{"compound": "B4NP2As", "space_group": "P3m1", "system": "at 2.5 gigapascals", "method": "TPSS", "calculated band gap [eV]": 0.00}
{"compound": "La2Bi4O8BrCl", "space_group": "I4/mmm", "method": "DFT-PBEsol", "calculated band gap [eV]": 1.06}
{"compound": "CaAl2S4", "space_group": "I422", "system": "-0.8% uniaxial strain along [100]", "measured": "unstrained CaAl2S4 (Fddd): band gap = 4.63 eV (single crystal, 300 K, optical energy gap)", "method": "HSEsol", "calculated band gap [eV]": 4.42}
{"compound": "Co5Al", "space_group": "P-62m", "system": "+2% isotropic strain within the (0001) plane", "method": "DFT (LDA)", "calculated band gap [eV]": 0.00}
{"compound": "TiMoCo3Pt3", "space_group": "P-4m2", "system": "-2.25% biaxial strain in (001), no Poisson relaxation", "method": "DFT-PBEsol", "calculated band gap [eV]": 0.00}
{"compound": "W2AuSe4", "space_group": "Fd-3m", "method": "hybrid DFT (HSE06)", "calculated band gap [eV]": 0.00}
{"compound": "Zr3Cr2C2N3", "space_group": "I4mm", "method": "DFT (r2SCAN)", "calculated band gap [eV]": 0.00}
{"compound": "quadruple perovskite Cs4CdBi2Cl12", "measured": "optical gap = 3.2 eV (powder, diffuse reflectance)", "method": "DFT (r2SCAN)", "calculated band gap [eV]": 3.39}